Crystal & Space group & System & Method & Remark & Result & experimental value \\
\hline
orthorhombic GeZr2O6 & C222 & on the lattice of GeTi2O6 & hybrid DFT (HSE06) & - & calculated lowest direct bandgap 6.081 eV & - \\
orthorhombic RuCo3 intermetallic & Cmc2_1 & - & SevenNet-0 (machine-learned potential) & - & VRH shear modulus G 49.92 GPa; Hill-averaged Young's modulus 138.6 GPa; Hill-averaged Poisson ratio 0.388; polycrystalline longitudinal sound velocity 5.229 km/s; speed of sound (shear waves, polycrystal) 2.237 km/s; elastic Debye temperature θD 332.9 K & - \\
Ge2SeTe & P4/mmm & at 1.5 GPa & PET-OMat-S (machine-learned potential) & - & K0 55 GPa & Ge2SeTe (alloy, R3m) at ambient pressure: bulk modulus = 43 GPa (synchrotron powder XRD in a diamond anvil cell) \\
hexagonal Au2CuSn3 intermetallic & P6_3/mmc & - & PET-MAD-S 1.6 (machine-learned potential) & - & K0 81 GPa & - \\
tetragonal CdZnTe2 (cadmium zinc telluride) & P-4m2 & - & PET-MAD-S 1.6 (machine-learned potential) & - & K0 42 GPa & - \\
orthorhombic BaPbTi2O6 (barium lead titanium oxide) & Amm2 & +0.75% biaxial strain in the (001) plane & HSE03 & - & calculated E_gap 3.29 eV & - \\
SnHfSiO6 & P2221 & P2221 order with 100% unlike pairs & revPBE & - & energy difference ΔE with respect to the P2 ordered configuration 2.519 meV per atom & - \\
PbHgSTe & R3m & - & DFT-PBE & without LO-TO splitting & highest-frequency Γ mode without LO–TO splitting 177 cm^-1 & - \\
orthorhombic Ga2AlAs3 (gallium aluminum arsenide) & Imm2 & +1.6% uniaxial strain along [010] & PET-OMat-S (machine-learned potential) & without LO-TO splitting & highest-frequency Γ mode without LO–TO splitting 341 cm^-1 & - \\
cubic Pb2ZrNbO6 (lead zirconium niobium oxide) & Fm-3m & - & DFT-PBEsol & - & volume 13.7 A^3/atom & - \\
Co3Ni4Cu3 & P3m1 & -1% biaxial strain in the (0001) plane & PET-OMat-S (machine-learned potential) & - & volume 10.9 A^3/atom & - \\
orthorhombic Sn2Pb2S2TeSe & Pmm2 & - & MACE-MPA-0 (machine-learned potential) & - & formation energy from the elements -0.43 eV per atom & - \\
cadmium dolomite (CdMgC2O6) & - & +5.4% shear strain between [1-100] and [0001] & DFT-PBE & - & avg. NN distance rNN 1.475 Å; shortest O nearest-neighbour distance 1.295 Å; first-shell O bond distance (max.) 1.302 Å & - \\
rhombohedral MoAg intermetallic & R-3m & - & DFT (r2SCAN) & doubtful: it includes the strain energy of another functional's geometry & formation energy from the elements 0.56 eV per atom & - \\
anatase hafnium dioxide & - & - & SCAN & - & calculated E_gap 5.01 eV & HfO2 (phase not stated): band gap = 5.8 eV (approximate value) \\
tetragonal MnCoNi6 intermetallic & P4/mmm & - & SevenNet-l3i5 (machine-learned potential) & - & K0 181 GPa & - \\